Calculations on AlC3Hf4 (#194) (under biaxial strain of -1% in the (11-20) plane) with r²SCAN yield a lattice parameter a of 3.261 Å, a c of 24.65 Å, a ρ of 11.29 g/cm^3, a ⟨d_NN⟩ of 2.329 Å, a minimum first-shell distance around C of 2.209 Å and a distance from C to its farthest first-shell neighbor of 2.372 Å.
Calculations on ordered Ta0.75Nb0.25Mo (#123) with r²SCAN yield a lattice parameter a of 4.553 Å, a c of 6.437 Å, a ρ of 12.69 g/cm^3 and a ⟨d_NN⟩ of 2.787 Å.
With r²SCAN, we obtain for AlMg2Ni (#194) (uniaxial strain ε = +0.75% along [1-100]) a lattice parameter a of 4.265 Å, a c of 8.505 Å, a ρ of 3.346 g/cm^3, a ⟨d_NN⟩ of 2.636 Å, a minimum first-shell distance around Ni of 2.450 Å and a distance from Ni to its farthest first-shell neighbor of 2.469 Å.
Calculations on PbZrO3 (lead zirconium oxide) (#11) (uniaxial strain ε = -1.2% along [010]) with HSE06 yield a lattice parameter a of 5.617 Å, a unit-cell parameter b of 3.438 Å, a c of 7.223 Å, a ρ of 8.303 g/cm^3, a ⟨d_NN⟩ of 2.122 Å and a minimum first-shell distance around Pb of 2.231 Å. In the lab, unstrained PbZrO3 (Pbam) shows a density of 8.3 g/cm³.
With r²SCAN, we obtain for B2Ir2Sr (#70) (under biaxial strain of +3% in the (001) plane) a lattice parameter a of 6.249 Å, a unit-cell parameter b of 9.719 Å, a c of 10.42 Å, a ρ of 10.37 g/cm^3, a ⟨d_NN⟩ of 2.317 Å and a minimum first-shell distance around B of 2.115 Å. When B2Ir2Sr (Fddd) is measured, a = 10.723 Å (on the paper's own axes).
With r²SCAN, we obtain for Ir2CuAl4 (R-3m) a lattice parameter a of 4.212 Å, a c of 19.97 Å, a ρ of 9.029 g/cm^3 and a ⟨d_NN⟩ of 2.503 Å.
Calculations on FeIrPd6 (#123) with PBEsol yield a lattice parameter a of 3.854 Å, a c of 7.636 Å, a ρ of 12.98 g/cm^3 and a ⟨d_NN⟩ of 2.701 Å.
With r²SCAN, we obtain for ordered Ga0.2Al0.8P0.8Sb0.2 (#160) a lattice parameter a of 3.960 Å, a c of 48.74 Å, a ρ of 3.186 g/cm^3 and a ⟨d_NN⟩ of 2.391 Å.
With r²SCAN, we obtain for AlMoPt (#65) a lattice parameter a of 3.831 Å, a unit-cell parameter b of 11.54 Å, a c of 4.122 Å, a ρ of 11.59 g/cm^3 and a ⟨d_NN⟩ of 2.595 Å.
Calculations on C8H9NOS (#2) (at a pressure of 3 GPa) with HSE06+D3 yield a lattice parameter a of 5.402 Å, a unit-cell parameter b of 7.823 Å, a c of 8.999 Å, a ρ of 1.637 g/cm^3, a ⟨d_NN⟩ of 1.144 Å and a minimum first-shell distance around S of 1.661 Å.
With r²SCAN, we obtain for AgAl4Ba2Mg (#12) (uniaxial strain ε = -0.8% along [010]) a lattice parameter a of 12.84 Å, a unit-cell parameter b of 4.501 Å, a c of 8.092 Å, a ρ of 3.760 g/cm^3, a ⟨d_NN⟩ of 2.904 Å and an avg. transverse strain ε_T of 0.203 %.
Calculations on Ag2Mg3P2S (#123) (at a pressure of 8 GPa) with r²SCAN yield a lattice parameter a of 3.773 Å, a c of 9.282 Å, a ρ of 4.809 g/cm^3, a ⟨d_NN⟩ of 2.562 Å, a minimum first-shell distance around Ag of 2.668 Å and a distance from Ag to its farthest first-shell neighbor of 2.939 Å.
With r²SCAN, we obtain for Cu3AgTiTe4 (I222) (-0.8% biaxial strain in the (001) plane) a lattice parameter a of 5.950 Å, a unit-cell parameter b of 6.185 Å, a c of 12.11 Å, a ρ of 6.385 g/cm^3, a ⟨d_NN⟩ of 2.582 Å and a minimum first-shell distance around Ti of 2.674 Å.
With PBEsol, we obtain for Al2Co3Fe (#123) (uniaxial strain ε = +1% along [001]) a lattice parameter a of 2.815 Å, a c of 8.522 Å, a ρ of 7.049 g/cm^3, a ⟨d_NN⟩ of 2.431 Å, a minimum first-shell distance around Al of 2.452 Å and a distance from Al to its farthest first-shell neighbor of 2.474 Å.
With HSE06, we obtain for ordered Ba1.5Ca0.5GeO4 (#164) a lattice parameter a of 5.911 Å, a c of 7.475 Å and a ρ of 5.325 g/cm^3.
With PBEsol, we obtain for AlInS3 (#161) (under biaxial strain of +2% in the (0001) plane) a lattice parameter a of 6.423 Å, a c of 16.56 Å, a ρ of 4.006 g/cm^3, a ⟨d_NN⟩ of 2.447 Å, a minimum first-shell distance around Al of 2.420 Å and a distance from Al to its farthest first-shell neighbor of 2.501 Å.
Calculations on AgZnGaS3 (Cm) (-1% biaxial strain in the (001) plane) with HSE06 yield a lattice parameter a of 12.86 Å, a unit-cell parameter b of 3.783 Å, a c of 5.730 Å, a ρ of 4.486 g/cm^3, a ⟨d_NN⟩ of 2.317 Å and a minimum first-shell distance around Zn of 2.301 Å.
Calculations on Al5InP6 (#21) (under biaxial strain of -0.75% in the (001) plane) with r²SCAN yield a lattice parameter a of 5.495 Å, a unit-cell parameter b of 16.49 Å, a c of 5.582 Å, a ρ of 2.859 g/cm^3, a ⟨d_NN⟩ of 2.377 Å and a minimum first-shell distance around P of 2.360 Å.
Calculations on Sn4Ge2Se3Te3 (P2/m) (-0.5% biaxial strain in the (001) plane) with r²SCAN yield a lattice parameter a of 7.348 Å, a unit-cell parameter b of 4.262 Å, a c of 10.61 Å, a ρ of 6.199 g/cm^3, a ⟨d_NN⟩ of 2.970 Å and a minimum first-shell distance around Sn of 2.986 Å.
Calculations on NbNi4Ru2Si10W (#5) (at a pressure of 1.5 GPa) with r²SCAN yield a lattice parameter a of 5.556 Å, a unit-cell parameter b of 16.55 Å, a c of 5.554 Å, a ρ of 6.471 g/cm^3, a ⟨d_NN⟩ of 2.367 Å and a minimum first-shell distance around W of 2.440 Å.
Calculations on CuAlS2 (Fdd2) with r²SCAN (remark: doubtful: a label or description may not fit the structure that was computed) yield a lattice parameter a of 7.483 Å and a unit-cell parameter b of 7.488 Å.
Calculations on HfPtS6Zr (#8) with r2SCAN+rVV10 yield a lattice parameter a of 13.44 Å, a unit-cell parameter b of 3.613 Å, a c of 8.253 Å, a ρ of 5.671 g/cm^3, a ⟨d_NN⟩ of 2.465 Å and a lattice angle β of the conventional cell of 106.2 deg.
Calculations on BaCa2Sn (Cmcm) with r²SCAN yield a lattice parameter a of 5.169 Å, a unit-cell parameter b of 13.58 Å, a c of 9.122 Å, a ρ of 3.487 g/cm^3 and a ⟨d_NN⟩ of 3.384 Å.
Calculations on Fe6Mn (#12) (uniaxial strain ε = +3% along [010]) with PBEsol (remark: not the ground state; doubtful) yield a lattice parameter a of 10.50 Å, a unit-cell parameter b of 2.484 Å, a c of 5.926 Å, a ρ of 9.017 g/cm^3, a ⟨d_NN⟩ of 2.399 Å and a minimum first-shell distance around Fe of 2.392 Å.
With PBEsol, we obtain for AuCu4In3Ni4 (#156) (at a pressure of 3 GPa) a lattice parameter a of 4.208 Å, a c of 10.44 Å, a ρ of 10.69 g/cm^3, a ⟨d_NN⟩ of 2.528 Å and an avg. NN distance at the Au site (14 neighbors) of 2.755 Å.
Calculations on L12 Ni3Sn (Pm-3m) with r²SCAN yield a lattice parameter a of 3.691 Å, a ρ of 9.731 g/cm^3, a ⟨d_NN⟩ of 2.610 Å, a minimum first-shell distance around Ni of 2.610 Å and a distance from Ni to its farthest first-shell neighbor of 2.610 Å. When it is measured, a = 3.735 Å (diffraction).
With HSE06, we obtain for Ga2Te5 (digallium pentatelluride) (#87) a lattice parameter a of 8.104 Å, a c of 6.917 Å, a ρ of 5.684 g/cm^3, a ⟨d_NN⟩ of 2.700 Å, a minimum first-shell distance around Ga of 2.648 Å and a distance from Ga to its farthest first-shell neighbor of 2.648 Å. In the lab, Ga2Te5 (I4/m) shows a = 7.913, c = 6.848 Å (X-ray diffraction) and a density of 5.85 g/cm³ (tetragonal, single crystal, directly measured density).
With PBEsol, we obtain for Fe2MnNi5 (#139) a lattice parameter a of 3.508 Å, a c of 14.07 Å, a ρ of 8.822 g/cm^3, a ⟨d_NN⟩ of 2.468 Å, a minimum first-shell distance around Ni of 2.464 Å and a distance from Ni to its farthest first-shell neighbor of 2.496 Å.
Calculations on I2KTl (#166) with HSE06 yield a lattice parameter a of 5.043 Å, a c of 24.77 Å, a ρ of 4.541 g/cm^3, a ⟨d_NN⟩ of 3.568 Å, a minimum first-shell distance around K of 3.568 Å and a distance from K to its farthest first-shell neighbor of 3.568 Å.
Calculations on Ru3Si3WZr2 (#38) (under biaxial strain of +1.5% in the (001) plane) with r²SCAN yield a lattice parameter a of 3.789 Å, a unit-cell parameter b of 11.14 Å, a c of 6.578 Å, a ρ of 9.016 g/cm^3, a ⟨d_NN⟩ of 2.531 Å and a minimum first-shell distance around Si of 2.421 Å.
Calculations on ordered Hf0.75Ti0.25Se2 (#166) (at a pressure of 4.5 GPa) with r2SCAN+D3(BJ) yield a lattice parameter a of 7.254 Å, a c of 17.84 Å, a ρ of 7.449 g/cm^3, a ⟨d_NN⟩ of 2.584 Å, a minimum first-shell distance around Hf of 2.623 Å and a distance from Hf to its farthest first-shell neighbor of 2.625 Å.
With r²SCAN, we obtain for GeTi8 (#139) a lattice parameter a of 8.747 Å, a c of 3.943 Å, a ρ of 5.015 g/cm^3, a ⟨d_NN⟩ of 2.836 Å, a minimum first-shell distance around Ge of 2.828 Å and a distance from Ge to its farthest first-shell neighbor of 2.902 Å.